With PBE, we obtain for K2MnH6 (Fm-3m) a mean atomic volume of 16 Å³ per atom.
With r2SCAN+U, we obtain for VTiLiO4 (Imma, orthorhombic) a mean atomic volume of 10 Å³ per atom.
With r2SCAN, we obtain for LaPdH3 (P-6m2) a formation energy per atom of -0.5 eV/atom.
With PBE, we obtain for TaLiNa2O4 (C2/c, monoclinic) a formation energy per atom of -2.4 eV/atom.
Calculations on Ca4LaO(BO3)3 (Cm) with r2SCAN yield a theoretical density of 3.51 g/cm3, a decomposition energy (negative if stable) of 1 meV atom⁻¹ and an energy of cohesion of 6.51 eV/atom.
With PBE, we obtain for Sn4TlRb2 (I4mm, tetragonal) a magnetic moment per atom of 0.0 Bohr magnetons per atom.
Calculations on Cd4Au (P-3m1, trigonal) with r2SCAN yield a theoretical density of 10.36 g/cm3, a decomposition energy (negative if stable) of 102 meV atom⁻¹, an energy of cohesion of 1.57 eV/atom and a DOS at EF of 0.27 per eV per atom.
With QSGW with the vertex, we obtain for SnSr2 (Fm-3m, cubic) a QP energy gap at the vertex-corrected QSGW level of 1.23 eV and a smallest direct gap in vertex-corrected quasiparticle self-consistent GW of 1.23 eV.
With r2SCAN, we obtain for Rh4Ni7H4 (I4/mmm, tetragonal) (remark: the magnetic order is undecided) a magnetic moment per atom of 0.2 Bohr magnetons per atom.
Calculations on LiCr2Be3 (P63/mmc) with r2SCAN yield a modulus of elasticity in shear of 68 GPa and a Young's modulus of 161 GPa.
With r2SCAN+U, we obtain for MnPb4O5 (Cmcm, orthorhombic) a maximum local moment m_max of 4.07 Bohr magnetons, a μ_0M_s of 0.00 T and a FM stabilisation energy against the most favourable competing order of -9 meV per magnetic atom.
With PBE, we obtain for argentic oxide (C2/m, monoclinic) a mean atomic volume of 14 Å³ per atom. In the lab, AgO (C2/c) shows a volume of 13.31 Å³/atom (diffraction).
With PBE, we obtain for MnBe2LiN4 (Pmn2_1, orthorhombic) a mean atomic volume of 9 Å³ per atom.
Calculations on Bi3SbI2Br2 (Cm) (gap: HSE06, wavelength: 589, thickness: 500) with r2SCAN+rVV10 yield a calculated Kane energy EP of the lowest direct interband transition of 1.18 eV.
Calculations on CoYC2 (Cc, monoclinic) with r2SCAN (remark: the magnetic order is undecided) yield a maximum local moment m_max of 0.30 Bohr magnetons, a μ_0M_s of 0.00 T, an absolute spin polarisation at the Fermi level of 0.0 % and a FM stabilisation energy against the most favourable competing order of -3 meV per magnetic atom.
With r2SCAN, we obtain for phenacite-type lithium orthomolybdate a partial charge on oxygen from Bader analysis of -1.14 e.
Calculations on VTlF4 (P2_1/m, monoclinic) with r2SCAN+U yield a maximum local moment m_max of 1.51 Bohr magnetons, a μ_0M_s of 0.00 T and a FM stabilisation energy against the most favourable competing order of -16 meV per magnetic atom.
Calculations on sodium hexachlorozirconate(IV) (P321, trigonal) with diffusion Monte Carlo on cohesion (with LDA's fixed nodes) yield a cohesive energy E_coh from diffusion quantum Monte Carlo of 3.97 eV/atom.
With r2SCAN+rVV10, we obtain for Cs2Sn2Se2S3 (C2/c) a mean atomic volume of 31 Å³ per atom.
Calculations on Ca2AsH (R-3m) with r2SCAN yield a magnetic moment per atom of 0.0 Bohr magnetons per atom.
Calculations on NaCuSe (P4/nmm) with Slack's formula on r2SCAN's elastic constants yield a lattice thermal conductivity at 300 K from the Slack model of 3.2 W m-1 K-1.
Calculations on Os3ReY2 (P6_3/mmc, hexagonal) (NSP calculation) with PBE yield a bulk modulus of 210 GPa.
With PBE, we obtain for K6Te5 (R3m, rhombohedral) a magnetic moment per atom of 0.0 Bohr magnetons per atom.
Calculations on Mg3Ag4Sn5 (P-43m) with PBE yield a magnetic moment per atom of 0.0 Bohr magnetons per atom.